Simulation summary

At the PET-OMat-S (machine-learned potential) level, NaKHgTe in F-43m shows a polycrystalline longitudinal elastic wave velocity vl of 2.232 km/s, a transverse acoustic velocity vT in polycrystalline form of 1.081 km/s and a Debye characteristic temperature from elastic data of 113.0 K.
According to r²SCAN+rVV10, FeAsS4 in C2/m (remark: not the ground state) has a density ρ of 3.884 g/cm³, a mean nearest-neighbor separation of 2.295 Å, a lattice constant a of 11.47 Å, a unit-cell edge length b of 3.328 Å, a c-axis lattice parameter of 5.882 Å and a lattice angle β of the conventional cell of 99.51 °.
According to PET-OMat-S+D3(BJ) (machine-learned potential), HgMgS2 in Pmc21 has an E_f of -0.84 eV per atom.
At the LDA level, AlCl2I in C2/m (on the lattice of GaCl2I) (remark: without LO-TO splitting) shows a top zone-centre optical mode of 543 cm^-1.
According to HSE06, NbLuO4 in Cmcm has a computed lowest direct band-gap energy E_dir of 5.840 eV.
According to r²SCAN+D3(BJ), BiSI in C2/m has a cell volume per atom of 31.6 Å³/atom. When BiSI (Pnma) is measured, the volume is 29.62 Å³/atom (diffraction).
According to LDA, InSbO3 in R3m has a Debye characteristic temperature from elastic data of 287.4 K.
According to SevenNet-l3i5 (machine-learned potential), Au3Pt in C2/m (+2.4% biaxial strain in the (001) plane) has a cell volume per atom of 17.6 Å³/atom.
According to HSE06, Ag2Pt4Mg2B in I4/mmm has a DOS near EF (about ±0.2 eV) of 0.204 states/eV per atom.
At the r2SCAN level, Li2CsSbBr6 in R-3 shows a cell volume per atom of 36.6 Å³/atom.
At the PET-OMat-S (machine-learned potential) level, AlCo2Si2 in P-3m1 (-0.75% biaxial strain in the (10-10) plane) shows a strain energy Es of 1.711 meV/atom and a mean biaxial stress (tension positive) of -2.902 GPa.
At the MACE-MPA-0 (machine-learned potential) level, Ta3WMo2 in P4/mmm shows a bulk modulus B0 of 281 GPa.
According to PET-OMat-S (machine-learned potential), Ta3NbCN3 in P3m1 has a cell volume per atom of 11.1 Å³/atom.
According to PBEsol, AlGaInP3 in C2221 has an average electron effective mass of 0.36 mₑ.
At the r2SCAN level, In2Mg2NaBa in P-3m1 shows an E_f of -0.27 eV per atom.
At the r2SCAN level, Ga2CuRh3 in P-3m1 (remark: without LO-TO splitting) shows a top zone-centre optical mode of 243 cm^-1.
At the LDA level, Ag3CeBi2 in P-3m1 shows an E_f of -0.16 eV per atom.
According to r²SCAN-L, fluorite-type Al2Pt in Fm-3m (remark: doubtful) has a DOS near EF (about ±0.4 eV) of 0.352 states/eV per atom.
According to r2SCAN, TiSi3O8 in Cmmm (remark: without LO-TO splitting) has a top zone-centre optical mode of 924 cm^-1.
According to r²SCAN+SOC, AlRuMg in Pmmm has a net spin moment of 0.11 μB per atom.
At the r2SCAN level, InCuMg2Se4 in Cm shows a lattice constant a of 15.31 Å, a unit-cell edge length b of 4.177 Å, a c-axis lattice parameter of 7.218 Å, a density ρ of 4.427 g/cm³, a mean nearest-neighbor separation of 2.503 Å and a lattice angle β of the conventional cell of 118.1 °.
According to vdW-DF3-opt2, Cs2Cd2F4BrCl in I4mm (on the lattice of Rb2Cd2F4BrCl) has a computed E_gap of 2.82 eV.
According to r2SCAN, RhB in I41md has a density ρ of 9.212 g/cm³, a mean nearest-neighbor separation of 2.189 Å, a lattice constant a of 2.822 Å, a c-axis lattice parameter of 10.29 Å and an average of the 6 shortest interatomic distances from the Rh site of 2.189 Å.
According to HSE06, ZnIr2Zr in P4/mmm has a cell volume per atom of 15.4 Å³/atom.
At the PBEsol level, KRbBr2F2 in Cmcm (+3% biaxial strain in the (100) plane, other dimensions held) shows a computed lowest direct band-gap energy E_dir of 2.097 eV.
According to PET-OMAD-S (machine-learned potential), AgPbSb in F-43m has an E_f of 0.06 eV per atom.
At the PBEsol level, Ca2Ag2Al in Immm shows a bulk modulus B0 of 54 GPa.
According to r2SCAN, ZnCdMg2S4 in Amm2 has a direction-averaged optical dielectric constant of 4.542 and a static refractive index n(0) averaged over directions of 2.131.
According to PBEsol, YScCdAg in F-43m has a cell volume per atom of 22.2 Å³/atom.
According to HSE06, InLuLiCa in F-43m has a DOS near EF (about ±0.2 eV) of 0.491 states/eV per atom, a ⟨vF⟩ of 4.997 10⁵ m/s, an arithmetic mean of the Voigt and Reuss shear moduli of 29.99 GPa, a Hill Young's modulus EH of 72.01 GPa, an elastic stiffness coefficient c11 of 65.38 GPa and an elastic stiffness coefficient c12 of 27.39 GPa.
At the r2SCAN level, Nb2CuSb3 in P-4m2 (+1.5% uniaxial strain along [001]) shows a mean transverse strain ε_trans of -0.416 %.
According to PBEsol, Cu3RbSSe in P3m1 (on the lattice of CsCu3SSe) has a total (electronic + ionic) dielectric constant of 8.4.